* Ta-Mn-Al compound Ta2Mn3Al (P4/mmm), (110) in-plane biaxial strain of -2.4%: rMS-RPBEl net spin moment 0.28 μ_B/atom
* Ge2H12B2N2 (P2_1/c), pressurized to 1 GPa: evGW0@PBEsol calculated minimum direct energy gap 5.969 eV
* gadolinium aluminum oxide (Gd3AlO) (P-4m2): HSE12s net spin moment 0.00 μ_B/atom
* BaSbAs2 (C2/m): r2SCAN+D3(BJ) average DOS within approximately ±0.2 eV of the Fermi level 0.050 states/eV per atom
* Ga2Al2NSb3 (C2): TM (remark: doubtful: the cell isn't fully relaxed) calculated minimum direct energy gap 0.167 eV
* B2 MnPd, (001) biaxial strain, ε∥ = +2.4%, ε⊥ = 0: HSE06 hybrid DFT (remark: not the ground state) calculated E_gap 0.00 eV [measured: unstrained MnPd (P4/mmm): band gap 0 eV (metallic, no gap)]
* ReAu3Cu (C2/c), -2% biaxial strain in the (100) plane: DFT (PBEsol) longest center-to-vertex distance in the Cu coordination polyhedron 3.051 Å, lattice strain Δd/d0 of the (100) planes 2.180 %
* Sc-Au-Zn compound Sc3Au2Zn4 (C2/m): r2SCAN meta-GGA average DOS within approximately ±0.2 eV of the Fermi level 0.490 states/eV per atom
* calcium tantalum oxide (Ca2TaO3) (Immm): r2SCAN meta-GGA average DOS within approximately ±0.2 eV of the Fermi level 0.397 states/eV per atom
* Hf-Mo compound HfMo5 (Cmmm), constrained to the VMo5 lattice: DFT-LDA average DOS within approximately ±0.2 eV of the Fermi level 0.460 states/eV per atom
* vanadium hafnium niobium sulfide (VHfNbS6) (R3): TASK net spin moment 0.22 μ_B/atom
* PdSnS (Pca21): LAK (remark: doubtful) harmonic mean of the directional hole effective masses 0.453 mₑ
* Ta-Nb-Ru compound TaNb4Ru5 (P2/m), pressurized to 2.5 GPa: revTPSS average DOS within approximately ±0.2 eV of the Fermi level 0.670 states/eV per atom
* C6H8Al2O4 (P-1), -1% uniaxial strain along [001]: rMS-RPBEl electron band mass 0.86 mₑ
* Ge4SnSe2Te3 (R3m): PET-OMAD-S (machine-learned potential) average volume per atom 25.1 Å³ per atom
* CClN (Imm2): GLLB-SC harmonic mean of the directional hole effective masses 1.884 mₑ
* W-Ir-Co compound WIr3Co2 (C2/m), ε = -2.25% along [001], all other strain components zero: DFT (PBEsol) mean NN distance 2.586 Å, shortest bond length from Ir to its first coordination sphere 2.567 Å, longest center-to-vertex distance in the Ir coordination polyhedron 2.720 Å
* tantalum vanadium sulfide (TaVS4) (C2/m): HSE06+D3(BJ) average volume per atom 17.5 Å³ per atom
* Rh-Pd compound RhPd3 (Cmmm): r2SCAN meta-GGA bulk modulus B 208 GPa
* barium iridium palladium oxide (Ba2IrPdO6) (Fm-3m): mBEEF average volume per atom 13.7 Å³ per atom
* kyanite (Al2SiO5) (P-1), +3% uniaxial strain along [010], other dimensions held: HSE06 hybrid DFT mean NN distance 1.721 Å, shortest bond length from Al to its first coordination sphere 1.819 Å, longest center-to-vertex distance in the Al coordination polyhedron 2.031 Å
* sodium calcium tantalum nitride (NaCa3Ta4N8) (R-3m), ε_[11-20] = +0.75%, uniaxial: DFT (PBEsol) average volume per atom 11.8 Å³ per atom
* Pd-Au-Cu-In compound Pd2Au3CuIn3 (P-62m), pressurized to 5 GPa: DFT (PBEsol) average volume per atom 16.5 Å³ per atom
* α-Mg2V2O7, ε_[010] = -1%, uniaxial: r2SCAN meta-GGA average volume per atom 11.6 Å³ per atom [measured: unstrained Mg2V2O7 (P21/c): volume 11.74 Å³/atom (diffraction)]
* Mn-Fe compound MnFe6 (C2/m), ε_[010] = +3%, uniaxial: N12 (remark: not the ground state; doubtful) net spin moment 0.74 μ_B/atom
* Zn6Se4TeS (C222): r2SCAN meta-GGA calculated minimum direct energy gap 1.798 eV
* Zr3GeO (Cmcm): SevenNet-l3i5 (machine-learned potential) arithmetic mean of the Voigt and Reuss shear moduli 61.28 GPa, isotropic Young's modulus in the Voigt–Reuss–Hill (VRH) scheme 162.1 GPa, Poisson's ratio (Hill) 0.323, vL (polycrystal) 5.774 km s⁻¹, transverse elastic wave velocity in the polycrystal 2.953 km s⁻¹, elastic Debye temperature θD 382.1 K
* scandium gallium nitride (ScGaN2) (R-3m): r2SCAN meta-GGA lowest zone-center optical phonon frequency (negative if imaginary) 138.7 cm-1
* magnesium zinc mercury sulfide (MgZnHg4S6) (Cm): DFT (PBEsol) calculated minimum direct energy gap 0.310 eV
* BaFeCoP2 (C2): SevenNet-l3i5 (machine-learned potential) bulk modulus B 87 GPa
* C38H40Cl6N6O2S2 (P-1), pressurized to 2 GPa: mBEEF harmonic mean of the directional hole effective masses 0.870 mₑ
* ZnAl2GeO6 (P-3m1): SevenNet-l3i5+D3(BJ) (machine-learned potential) bulk modulus B 91 GPa